Ba$_8$Bi$_4$O$_3$ (I4/mmm)
functional: r²SCAN+rVV10
volume per atom: 35 Å³ per atom

Mg$_3$SeS$_2$ (P$\bar{3}$m1)
functional: HSE
volume per atom: 18 Å³ per atom

Fe$_5$AlSi$_4$ (P2$_1$)
functional: r²SCAN
volume per atom: 11 Å³ per atom

elpasolite Rb$_2$NaYF$_6$ (Fm$\bar{3}$m)
functional: r²SCAN
volume per atom: 17 Å³ per atom
experimental value: volume = 17.59 Å³/atom (diffraction)

Zr$_7$Ta$_8$GaC$_{16}$ (P$\bar{1}$)
functional: r²SCAN
volume per atom: 12 Å³ per atom

ScReAl (Imma)
functional: r²SCAN
volume per atom: 17 Å³ per atom

wurtzite-derived Zn$_2$SbN$_3$
functional: r²SCAN
volume per atom: 13 Å³ per atom

Ba24Mn7TaO40 (I-4m2)
functional: r²SCAN+U
volume per atom: 17 Å³ per atom

Bi$_4$O$_4$Se$_3$ (P4/mmm)
functional: r²SCAN+rVV10
volume per atom: 19 Å³ per atom

Sc$_4$Zr$_2$Co$_2$N (C2/m)
functional: r²SCAN
volume per atom: 18 Å³ per atom

Ag$_2$BeSnS$_4$ (I$\bar{4}$2m)
functional: r²SCAN
volume per atom: 21 Å³ per atom

Ba$_2$HfO$_4$ (I4/mmm)
functional: PBE0
volume per atom: 17 Å³ per atom

Li$_7$W$_5$O$_{16}$ (P1)
functional: r²SCAN+U
volume per atom: 11 Å³ per atom

Al$_{31}$Ge$_{16}$SbTe$_{16}$ (P2)
functional: HSEsol
volume per atom: 26 Å³ per atom

Cs$_2$GeO$_2$Se (P$\bar{1}$)
functional: r²SCAN+rVV10
volume per atom: 27 Å³ per atom

hexagonal ZrO
functional: r²SCAN+rVV10
volume per atom: 13 Å³ per atom
experimental value: ZrO (Fm-3m): volume = 12.33 Å³/atom (diffraction)